Computed values

Crystal	Space group	Functional	Remark	Volume per atom [Å3/atom]	lab value
In4SiCS2	I-42m, #121	HSE06 hybrid DFT	-	23.7	-
MnNiSe3	R-3, #148	MACE-MPA-0 (machine-learned potential)	not the ground state	19.0	-
Mg5VO6	C2/m, #12	MACE-MPA-0 (machine-learned potential)	-	10.0	-
SrAu2SnSe4	I222, #23	r2SCAN meta-GGA	-	28.8	-
ZrSc2Pt3Zn3	Amm2, #38	HSE06 hybrid DFT	-	17.4	-
FeTaNbS6	P1, #1	PET-OMat-S+D3(BJ) (machine-learned potential)	-	17.4	-
Cu2InAlTe4	I-42m, #121	r2SCAN meta-GGA	-	28.8	-
AlGeO3	P-31m, #162	MACE-MPA-0 (machine-learned potential)	-	12.2	-
Hf3Zr5C2N2	C2	DFT (PBEsol)	-	16.2	-
Ba2In5AlGa2	P-4m2	DFT (PBEsol)	-	26.3	-
PbZrSe3	Pnma, #62	r2SCAN meta-GGA	-	28.0	-
In2AlPSb2	I-4m2, #119	r2SCAN+D4	-	29.6	-
BaAgSeF	P4/nmm, #129	DFT (PBEsol)	-	21.5	-
monoclinic Ba2BiSbO6	-	DFT (PBEsol)	-	15.6	volume = 15.54 Å³/atom (diffraction)
IrBiSb	P21/c	r2SCAN meta-GGA	-	23.7	-
V2RuSi2	P4/mbm, #127	SG4	-	12.8	-